C10H4Cl2N2S (P-1): theory against experiment

Volume: calculated: HSE06+D3 13.15 Å³/atom; r2SCAN+D3(BJ) 12.52 Å³/atom; r2SCAN+rVV10 12.35 Å³/atom; rVV10 12.42 Å³/atom; PET-MAD-S 1.6+D3(BJ) (machine-learned potential) 12.69 Å³/atom | measured: 13.25 Å³/atom (299 K, diffraction)